Simulation summary

r²SCAN+rVV10 run on Ga5Sn2As7I2 [Imm2, No. 44] finished: volume = 26.7 Å³/atom
r²SCAN+rVV10 run on KTi2TaS6 [P-31m] finished: volume = 23.7 Å³/atom
r²SCAN+rVV10 run on Hg2ZnF4 [C2/c] finished: volume = 15.4 Å³/atom
r²SCAN run on antiperovskite Sr3GeO [Pnma, No. 62] finished: volume = 25.8 Å³/atom; vs experiment: volume 25.73 Å³/atom (diffraction)